When the (11$\bar{2}$0) AlAsInP surface (R3m) (10.3 Å thick film) is calculated with PBEsol, the calculated band gap is 0.88 eV. We ran r²SCAN on the (100) MoTa surface (Cmmm) (8.0 Å thick film) (remark: doubtful: it includes the strain energy of another functional's geometry) and found that its surface energy is 3.39 J/m2. When the (0001) omega-phase Ti surface (6.5 Å thick film) is calculated with PBE, the density of states within about 0.2 eV of the Fermi level is 1.354 states/eV per atom. When Co2PdNi2 (I4mm) is calculated with vdW-DF-cx, the density of states within about 0.2 eV of the Fermi level is 1.145 states/eV per atom, the spin polarisation near the Fermi level is -73.50 % and the largest spin moment on one atom is 1.672 μB. We ran LDA on Ga$_{2}$TiZn (P4/mmm) and found that its density of states within about 0.4 eV of the Fermi level is 0.342 states/eV per atom. Experiment gives TaNO (P21/c) a volume of 10.66 Å³/atom (diffraction). We ran PBEsol on β-TaNO (P21/c) and found that its volume is 10.6 Å³/atom. When Ba$_{2}$CuHgO$_{4}$ (P4/mmm) is calculated with r²SCAN, the density of states within about 0.4 eV of the Fermi level is 0.102 states/eV per atom. When Pb substituting for Al in CoAl3 (Pm-3m) (1 in 24) is calculated with PBE, the density of states within about 0.4 eV of the Fermi level is 0.465 states/eV per atom. We ran PBE on the (11-20) surface of CdSnSb2 (R3m) (7.1 Å film) and found that its surface energy is 0.34 J/m2. We ran PET-MAD-S 1.6 (machine-learned potential) on the (100) Au$_{3}$K$_{2}$ surface (Immm) (4.8 Å thick film) and found that its surface energy is 0.42 J/m2. When In replacing Zn (InZn) (site 3 of 3) in MgO$_{6}$Zn$_{5}$ (R3) (site fraction 1/10) is calculated with PBE, the lattice constant a is 5.758 Å, the lattice constant c is 16.04 Å, the mean distance from the doped site to its 4 nearest neighbours is 2.129 Å and the change in volume per atom is 3.506 %. When the (010) surface of Sc2TaNbO8 (Cmmm) (10.4 Å film) is calculated with HSE06, the electron affinity is 4.67 eV. We ran MACE-MPA-0 (machine-learned potential) on CGa$_{2}$O (R3m) and found that its elastic constant C44 is 51.68 GPa. When SiO2 (phase not stated) is measured, the electron affinity is 0.9 eV. When the (001) surface of α-cristobalite SiO2 (P43212) (5.3 Å film) is calculated with PBE+D3(BJ), the electron affinity is 4.62 eV. We ran r²SCAN on a neutral interstitial H atom (H$_\text{i}$) in orthorhombic B$_{2}$Ru (24-atom supercell) and found that its largest shift of a host atom is 0.031 Å. When a neutral Te-on-W antisite in WMoSe3Te (P3m1) (24-atom cell, from the pure elements) is calculated with MACE-MPA-0+D3(BJ) (machine-learned potential), the defect formation energy is 3.36 eV. When Al$_{2}$CoNi (P4/mmm) is calculated with PBE, the density of states within about 0.4 eV of the Fermi level is 0.525 states/eV per atom, the spin polarisation near the Fermi level is 1.56 % and the largest spin moment on one atom is 0.514 μB. Measurements on As2GeZn (I-42d) find a volume of 22.40 Å³/atom (diffraction). When chalcopyrite As$_{2}$GeZn (I$\bar{4}$2d) is calculated with BLYP, the volume is 25.5 Å³/atom. When Cu$_{2}$Te$_{2}$Tl (I4/mmm) is calculated with r²SCAN, the density of states within about 0.4 eV of the Fermi level is 0.358 states/eV per atom. We ran PET-MAD-S 1.6 (machine-learned potential) on a sheet of SSeZr (R3m) (layer number N = 1) (remark: doubtful: it includes the strain energy of another functional's geometry) and found that its energy of formation is -1.51 eV/atom. We ran PBE0@PBE on a sheet of Al$_{5}$GaS$_{2}$Se$_{4}$ and found that its calculated band gap is 3.46 eV. We ran PBEsol on the (110) CoMn$_{2}$Pd surface (P4/mmm) (6.2 Å thick film) and found that its surface energy is 2.16 J/m2. As measured, DyMg (Pm-3m) has an ordered moment of 6 μB (powder, for Dy, neutron diffraction). We ran PBEsol on DyMg (Pm$\bar{3}$m) and found that its density of states within about 0.2 eV of the Fermi level is 8.619 states/eV per atom, its mean Fermi velocity is 0.441 10⁵ m/s, its spin polarisation near the Fermi level is -85.82 % and its largest spin moment on one atom is 4.649 μB. When InGa3As4 (P-43m) is calculated with LDA, the volume is 23.4 Å³/atom. We ran PBE on CuHfZr (I4mm) and found that its density of states within about 0.2 eV of the Fermi level is 0.536 states/eV per atom and its mean Fermi velocity is 4.068 10⁵ m/s. When CsRbZrF6 (P3m1) is calculated with PBEsol, the shear modulus (Hill average) is 11.08 GPa, the Young's modulus (Hill average) is 28.71 GPa, the highest zone-centre vibration of the computed cell is 563.8 cm⁻¹, the energy of mixing from Cs2ZrF6 and Rb2ZrF6 in the P-3m1 structure is 4.471 meV/atom, the Poisson's ratio (Hill average) is 0.296 and the longitudinal speed of sound in a polycrystal is 2.991 km/s. As measured, SSeSn (alloy, P-3m1) has a band gap of 1.59 eV (nanostructure, diffuse reflectance). We ran r2SCAN+rVV10 on a sheet of 1T-SSeSn (4L) and found that its calculated band gap is 0.74 eV. Experiment gives TeZn (F-43m) an ionisation energy of 5.79 eV. We ran PBE on the (10$\bar{1}$0) hexagonal TeZn surface (P6$_{3}$mc) (11.3 Å thick film) and found that its ionization energy is 5.21 eV. We ran PBE on a neutral Cu interstitial in ScAlN2 (P3m1) (36-atom cell) and found that its calculated widest gap near the Fermi level is 2.004 eV and its calculated gap between filled and empty levels is 0.122 eV. We ran r²SCAN on LuO$_{8}$Ta$_{2}$Y (P2) (remark: doubtful: it includes the strain energy of another functional's geometry) and found that its energy of mixing from YTaO4 and LuTaO4 in the P2/c structure is 4.125 meV/atom. When Ge$_{2}$Si$_{3}$Sn (P3m1) is calculated with PBE, the shear modulus (Hill average) is 43.68 GPa, the Young's modulus (Hill average) is 107.2 GPa, the elastic constant C11 is 125.0 GPa, the elastic constant C12 is 37.28 GPa, the elastic constant C13 is 29.92 GPa and the elastic constant C33 is 145.3 GPa. We ran HSE06@PBE on Be3Zn3S4Se2 (Cm) and found that its calculated band gap is 3.95 eV.